Crystal; Space group; System; Method; Remark; Result; observed
SrPd2Si2; I4/mmm; -; GGA-PBEsol; -; volume 18.1 Å³ per atom; -
Ga2 In1 N3; Cm, No. 8; +1% biaxial strain in the (100) plane; GGA-PBE; -; calculated smallest direct gap 0.419 eV; -
Ti2VMoS8; P3m1; -; GGA-PBE; -; "density of states within about 0.4 eV of the Fermi level 0.282 states/eV per atom; spin polarisation near the Fermi level -8.60 %; largest spin moment on one atom 1.043 μB"; -
Ag1 Se3; P4/mmm, No. 123; -; GGA-PBE; -; "density of states within about 0.2 eV of the Fermi level 0.430 states/eV per atom; mean Fermi velocity 10.82 10⁵ m/s"; -
CdZnSeTe; R3m; +1.2% biaxial strain in the (10-10) plane; GGA-PBE; -; volume 30.4 Å³ per atom; -
Hf3ZrN4; Cmmm; -; GGA-PBEsol; -; "density 12.32 g/cm³; mean distance to the nearest neighbour 2.244 Å; lattice constant a 6.385 Å; lattice constant b 9.032 Å; lattice constant c 3.192 Å; mean distance from the Zr site to its 6 nearest neighbours 2.284 Å"; -
Br1 Ga2 Sb1; Cm, No. 8; -; GGA-PBEsol; doubtful: it includes the strain energy of another functional's geometry; formation energy -0.23 eV per atom; -
Ba2 O9 Pb1 Sn3; P4/mmm, No. 123; at 10 GPa; r²SCAN; doubtful; hole mass (harmonic mean over directions) 1.425 m_e; -
Ge1 Mg2 Se3; P-3m1, No. 164; -; GGA-PBE; without LO-TO splitting; highest zone-center phonon frequency 299 cm⁻¹; -
Al1 Cu2 Sb1; Pmn21, No. 31; -; r2SCAN+rVV10; doubtful: it includes the strain energy of another functional's geometry; formation energy 0.02 eV per atom; -
α-GaN; -; -2% biaxial strain in the (0001) plane; Stillinger-Weber (force field); -; volume 11.2 Å³ per atom; unstrained GaN (P63mc): volume 11.52 Å³/atom (diffraction)
Au1 Pd1 Sn8; C222, No. 21; -; GGA-PBEsol; -; "density 8.614 g/cm³; mean distance to the nearest neighbour 2.794 Å; lattice constant a 6.461 Å; lattice constant b 11.51 Å; lattice constant c 6.499 Å; mean distance from the Pd site to its 8 nearest neighbours 2.788 Å"; -
Ba1 O9 Sn3 Sr2; P4/mmm, No. 123; +3% biaxial strain in the (001) plane; r²SCAN; -; volume 14.3 Å³ per atom; -
Mg1 O6 Sn2 Zn1; R3, No. 146; -; GGA-PBE; -; calculated smallest direct gap 2.031 eV; -
Ga1 In1 Se2; P-6m2, No. 187; -1.6% biaxial strain in the (0001) plane; PBEsol+D3(BJ); -; calculated band gap 0.85 eV; -
CdMnSe2; Cm; -1.6% biaxial strain in the (010) plane; GGA-PBEsol; -; volume 25.5 Å³ per atom; -
Nb1 O4 P1; Cmmm, No. 65; -; DFT-LDA; doubtful; density of states within about 0.2 eV of the Fermi level 0.078 states/eV per atom; -
Al1 In1 Na2 O12 Si4; C2, No. 5; +2.4% biaxial strain in the (001) plane, other dimensions held; mBJ; -; mean electron effective mass 0.55 electron masses; -
Co2 Cu4 Pd1 Pt1; P4mm, No. 99; -; LDA (VWN); -; net magnetic moment 0.48 μB per atom; -
Mo4 S6 Se1 Te1; Pm, No. 6; at 2 GPa; DFT-LDA; -; calculated smallest direct gap 1.049 eV; -
S2 Se2 V1 W1; P3m1, No. 156; +2% biaxial strain in the (0001) plane; PBE+D3(BJ); -; strain normal to the (0001) plane -0.746 %; -
Mo2 Na1 O4; Fd-3m, No. 227; -; GGA-PBE; "not the ground state; doubtful: it includes the strain energy of another functional's geometry"; formation energy -1.62 eV per atom; -
In2GaAl5N8; P3m1; -0.8% biaxial strain in the (0001) plane; GGA-PBE; -; "hole mass (harmonic mean over directions) 0.770 m_e; energy relative to the unstrained cell 1.820 meV/atom; mean in-plane stress, positive in tension -2.927 GPa"; -
2H-MoTe2; -; +1% uniaxial strain along [11-20]; rev-vdW-DF2; -; "energy relative to the unstrained cell 0.830 meV/atom; uniaxial stress, positive in tension 1.099 GPa"; -